Computed values

Formula & Symmetry & Case & measured & Functional & Remark & Result \\
\hline
Ti3Sb & Pm-3n & - & - & AM05 & - & electronic density of states near the Fermi level (within about 0.2 eV) 1.683 states/eV per atom \\
ordered InAs$_{0.625}$Sb$_{0.375}$ & Pm & (100)-plane biaxial strain: +3% & - & DFT-PBE & - & strain energy per atom 14.58 meV/atom; mean biaxial stress (tension positive) 2.351 GPa \\
Mg4SeTe3 & P3m1 & - & - & DFT-PBE & - & hole effective mass (harmonic mean over directions) 0.515 mₑ \\
HfSSe & C2/m & - & - & PBE+D3(BJ) & doubtful & electron band mass 0.43 mₑ \\
YAu3 & Pm-3m & - & - & DFT (LDA) & - & K$_0$ 132 GPa \\
wurtzite MgO & - & - & MgO (rocksalt, Fm-3m): highest zone-centre phonon = 401 cm⁻¹ (powder, IR absorption) & DFT-PBEsol & without LO-TO splitting & highest Γ-point phonon frequency 526 cm⁻¹ \\
Ga$_2$InN$_3$ & P6$_3$mc & +3% axial strain in the [11-20] direction & - & PET-OMat-S (machine-learned potential) & - & strain energy per atom 7.810 meV/atom; applied uniaxial stress (σ > 0 for tension) 6.142 GPa \\
CaMgFeH6 & F-43m & -1.5% biaxial strain in the (110) plane & - & SevenNet-0 (machine-learned potential) & without LO-TO splitting & highest Γ-point phonon frequency 2011 cm⁻¹ \\
CNZr$_3$ & R3c & (0001)-plane biaxial strain: +1.2% & - & DFT-PBEsol & - & computed E$_{gap}$ 0.0 eV \\
ordered Hf$_{0.75}$Ti$_{0.25}$B & Cmmm & P = 9 GPa & - & DFT-PBEsol & - & longest Hf–X distance (X = first-shell neighbor) 2.398 Å; relative change in volume ΔV/V$_0$ -4.444 % \\
zinc-blende GaAs & F-43m & -4.5% uniaxial strain along [111], other dimensions held & - & bond-order (force field) & - & lowest zone-center optical phonon frequency (negative if imaginary) 319.7 cm⁻¹ \\
Ge$_3$S$_5$Te & - & sheet & - & DFT-PBE & - & E$_{form}$ -0.2 eV per atom \\